HSE06 predicts that HfNiCuIn (F-43m) (-1% (001) biaxial strain) (remark: without LO-TO splitting) has an ω_max(Γ) of 183 1/cm.
PBEsol predicts that Mg4HfGeO8 (F-43m) (remark: doubtful) has a hole effective mass (harmonic mean over directions) of 2.808 m0.
In experiments on unstrained Mg2EuAs2 (P-3m1), a = 4.393, c = 7.321 Å (X-ray diffraction). PBEsol predicts that Mg2EuAs2 (P-3m1) (-0.5% (0001) biaxial strain) has a length of lattice vector a of 4.340 Å, a c-axis lattice parameter of 7.122 Å, a volumetric mass density of 5.009 g/cc, a mean nearest-neighbour distance of 2.726 Å, a smallest first-neighbour distance of arsenic of 2.639 Å and a distance from arsenic to the furthest atom in its first coordination sphere of 2.728 Å.
PET-OMat-S (machine-learned potential) predicts that YZn3Ru2 (Cmmm) has an average volume per atom of 17.0 Å³/atom.
HSE06 predicts that W2IrPt (Cmmm) (remark: doubtful: it includes the strain energy of another functional's geometry) has an E_form of -0.27 eV atom⁻¹.
r2SCAN gives Co4Al4Si3Ge (I4mm) (remark: doubtful: the cells may be in different spin or electronic states, so their differences needn't come from the stated change) an E_mix (ref. CoAlGe and CoAlSi, both P4/nmm) of 9.280 meV per atom.
r2SCAN gives Ag2ScInBr6 (R3) a volumetric mass density of 4.739 g/cc, a mean nearest-neighbour distance of 2.756 Å, a length of lattice vector a of 7.198 Å, a c-axis lattice parameter of 20.02 Å and a mean Ag-site bond distance (CN = 6) of 2.901 Å.
PBEsol gives Sr2Se5S (P1) (remark: doubtful) an average electron effective mass of 0.18 m0.
PBEsol predicts that La6MoO12 (R-3) (P = 8 GPa) has a lowest zone-center optical phonon frequency (negative if imaginary) of 89.82 1/cm, a mean clamped-ion dielectric constant of 5.163, a long-wavelength index of refraction (isotropic average) of 2.272 and a birefringence n∥ − n⊥ relative to the optic axis of -0.082.
HSE06+BSE predicts that BeMgZn2S4 (P-42m) has a refractive index at λ = 589 nm from the Bethe–Salpeter equation of 2.458.
HSE06 gives LiZnAsO4 (I-4) (at the lattice parameters of LiZnPO4) a calculated lowest direct band-gap energy E_dir of 5.566 eV.
Measurements on unstrained Hf2Ge (I4/mcm) find a band gap of 0 eV (metallic, no gap). optB88-vdW gives Hf2Ge (I4/mcm) (+1.5% uniaxial strain along [100]) a calculated band gap Eg of 0.00 eV.